First-principles data

HSE06+D3 predicts that monoclinic iodine(I) chloride [P21/c, No. 14] has a computed least direct gap of 2.95 eV.

r2SCAN gives rhombohedral AgBiP2Se6 [R-3, No. 148] a computed least direct gap of 1.81 eV. Experimentally, it has a smallest direct gap of 1.67 eV (at 20 K, by thermoreflectance, on a thin flake).

HSE06, corrected for spin-orbit coupling predicts that half-Heusler TiCoSb [F-43m] has a computed least direct gap of 2.42 eV.

QSGW with the vertex predicts that tetragonal BiOCl [P4/nmm] (on the r2SCAN+rVV10 structure) has a computed least direct gap of 4.82 eV. When it is measured, the smallest direct gap is 3.5 eV (298 K, optical absorption).

DD-RSH-CAM with spin-orbit coupling predicts that chalcopyrite CuGaS2 [I-42d] (on the r2SCAN structure) has a computed least direct gap of 2.76 eV. In the lab, CuGaS2 (I-42d) shows a band gap of 2.53 eV (chalcopyrite, 298 K, direct).

HSE06 with spin-orbit coupling predicts that cubic bismuth orthogermanate [I-43d, No. 220] (at the r²SCAN equilibrium geometry) has a computed least direct gap of 4.52 eV. When Bi4Ge3O12 (I-43d) is measured, the band gap is 4.1 eV (eulytite, 298 K, approximate value).

LDA predicts that alpha-vanadia has a computed least direct gap of 1.88 eV. When it is measured, the smallest direct gap is 2.3 eV (powder, diffuse reflectance).

PBE0 gives claudetite I (diarsenic trioxide) a computed least direct gap of 6.34 eV. Measurements on it find a band gap of 4.0 eV (monoclinic).

HSEsol predicts that zircon-type LuVO4 [I41/amd] has a computed least direct gap of 4.58 eV. As measured, it has a band gap of 3.79 eV (normal-incidence reflectance maximum).

r2SCAN0 predicts that triclinic Cs2In2O16Te6 [P-1, No. 2] has a computed least direct gap of 5.57 eV.

HSEsol predicts that orthorhombic barium titanium germanate [Cmm2, No. 35] has a computed least direct gap of 5.68 eV.

r2SCAN gives orthorhombic indium sesquitelluride [Imm2, No. 44] a computed least direct gap of 0.63 eV. In experiments on In2Te3 (F-43m), the smallest direct gap is 1.14 eV (298 K).

DD-RSH-CAM with spin-orbit coupling gives monoclinic B11Li6O22Rb5 [C2, No. 5] (at the r²SCAN equilibrium geometry) a computed least direct gap of 9.15 eV.

HSE06+D3 predicts that monoclinic antimony telluride iodide [C2/m, No. 12] has a computed least direct gap of 1.44 eV.

an optimally tuned hybrid with spin-orbit coupling predicts that tetragonal Mg3N4SiSr [I41/a, No. 88] (at the r²SCAN equilibrium geometry) has a computed least direct gap of 4.64 eV.

r2SCAN0 gives trigonal Ag2RbS4Sb [P3221, No. 154] a computed least direct gap of 2.95 eV.